Computed values

crystal; space group; system; method; remark; result; lab value
elemental fluorine; I4/m, No. 87; -; rev-vdW-DF2; -; theoretical Eg^dir 2.782 eV; -
chalcopyrite zinc silicon diphosphide; -; +1.6% (001) biaxial strain; DFT-PBEsol; -; theoretical Eg^dir 0.992 eV; unstrained ZnSiP2 (I-42d): smallest direct gap = 3.03 eV (80 K, thermoreflection)
C28H22O2S4; P21/c, No. 14; at 1 GPa; RS-DDH; -; theoretical Eg^dir 2.120 eV; -
YAlN2; C2/m, No. 12; -; HSE06@PBE; -; theoretical Eg^dir 2.776 eV; -
BaCa3S4; Cmmm, No. 65; -; DFT-PBEsol; -; theoretical Eg^dir 1.997 eV; -
magnesium dicarbide; P42/mnm, No. 136; -0.75% (110) biaxial strain; GW (G0W0 from r2SCAN); -; theoretical Eg^dir 4.960 eV; -
Hg2Zn2SeTe3; P-4m2; -; GW (G0W0 from HSE06); -; "theoretical Eg^dir 0.765 eV; median optical transition energy 4.439 eV"; -
C4H4GaI3N2; P-1; -1.6% biaxial strain in the (001) plane; HSE06+D3(BJ); -; theoretical Eg^dir 3.306 eV; -
pentacene; P-1, No. 2; at 1 GPa; DFT (LDA); -; theoretical Eg^dir 0.586 eV; C22H14 (P-1) at ambient pressure: optical gap = 1.84 eV (single crystal, 20 K, transmission EELS)
Na2H4InO4Br; P4/nmm, No. 129; constrained to the Na2H4InO4Cl lattice; evGW0@PBEsol; -; theoretical Eg^dir 6.147 eV; -
C6H7FO3; P1; at 1 GPa; r2SCAN+rVV10; -; theoretical Eg^dir 5.472 eV; -
Ba2Ag2Bi2Se3S3; Pm, No. 6; -; revTPSS; -; theoretical Eg^dir 1.026 eV; -
Ag2SbOF5; Imm2, No. 44; -; hybrid DFT (HSE06); doubtful: two programs disagree under PBEsol; theoretical Eg^dir 3.101 eV; -
Cd5HgS3Te3; Cm, No. 8; -; LAK; -; theoretical Eg^dir 0.826 eV; -
C6H18Si2Te; C2/c; -; PBE0; -; theoretical Eg^dir 5.807 eV; -
α-Si3N4; P31c; +1.8% shear strain between [0001] and [11-20]; DD-r2SCANH; -; theoretical Eg^dir 7.223 eV; unstrained Si3N4 (P31c): optical gap = 5.6 eV (powder, diffuse reflectance edge)